crystal & space group & case & experiment & theory & remark & result \\
\hline
LaCo4B & P6/mmm & Zr substituting for La (18-fold site), 1 in 6 & - & GGA-PBEsol & - & substitution energy -0.98 eV \\
tetragonal IrPtNi2Al4 (100) & I4mm & t_film = 6.1 Å & - & GGA-PBEsol & - & density of states within about 0.2 eV of the Fermi level 0.506 states/eV per atom \\
VTlF2 & - & (11-20)-oriented film, thickness ≈ 10 Å, indices referred to the ordered cell, Al substituted for the outermost Tl & - & GGA-PBEsol & - & largest spin moment on one atom 2.330 μB \\
Ni4Au2Sn7 & - & (001)-oriented film, thickness ≈ 8 Å, indices referred to the ordered cell & - & GGA-PBEsol & - & density of states within about 0.2 eV of the Fermi level 0.633 states/eV per atom \\
WRu2Zn & P4/mmm & (110) surface, 4.3 Å film & - & r²SCAN+D3(BJ)-ATM & - & density of states within about 0.2 eV of the Fermi level 0.948 states/eV per atom \\
hexagonal Zr3FeAl3Si2 & P-62m & hafnium atom occupying a zirconium lattice site, with 11.1% hafnium & - & optB88-vdW & - & density of states within about 0.4 eV of the Fermi level 0.639 states/eV per atom \\
Ga2Al & P4/mmm & - & - & DFT-LDA & - & density of states within about 0.4 eV of the Fermi level 0.379 states/eV per atom \\
D019 WIr3 & P63/mmc & Zn substituting for Ir, 1 in 18 & - & vdW-DF3-opt1 & - & density of states within about 0.4 eV of the Fermi level 0.593 states/eV per atom \\
hexagonal Zr2Cr3Si & P63/mmc & titanium atom occupying a chromium lattice site, sublattice concentration 1/18 & - & DFT-LDA & - & density of states within about 0.4 eV of the Fermi level 0.990 states/eV per atom \\
orthorhombic ScPdIn2 (001) & Cmcm & t_film = 7.3 Å & - & HSE12s & doubtful: it includes the strain energy of another functional's geometry & surface energy 1.35 J/m2 \\
Ir8Rh2Co & C2/m & (001) surface, 5.8 Å film & - & BLYP & doubtful: it includes the strain energy of another functional's geometry & surface energy 2.25 J/m2 \\
tetragonal NiSi & P4/mmm & - & NiSi (Pnma): formation enthalpy -86.3 kJ/mol & DFT-LDA & doubtful: it includes the strain energy of another functional's geometry & formation energy -0.30 eV/atom \\
rhombohedral Sc4IrCoNi2 & R-3m & - & - & BLYP & - & density of states within about 0.2 eV of the Fermi level 0.619 states/eV per atom \\
cubic Ti2MnFe & Fm-3m & neutral iron antisite on the manganese site, relative to the pure elements, supercell of 32 atoms & - & r2SCAN meta-GGA & - & formation energy -0.27 eV \\
monoclinic Ta5WCN5 & Pm & sulfur atom occupying a nitrogen lattice site (site 1 of 5), sublattice concentration 1/10 & - & GGA-PBEsol & - & density of states within about 0.4 eV of the Fermi level 0.253 states/eV per atom \\
tetragonal TiCoAgAl & P4mm & - & - & EAM (force field) & doubtful: it relaxed to a cell whose proportions differ from the given one's by over 8% & shear modulus (Hill average) 37.23 GPa; Young's modulus (Hill average) 100.2 GPa; elastic constant C11 181.8 GPa; elastic constant C12 62.21 GPa; elastic constant C13 92.27 GPa; elastic constant C33 122.7 GPa \\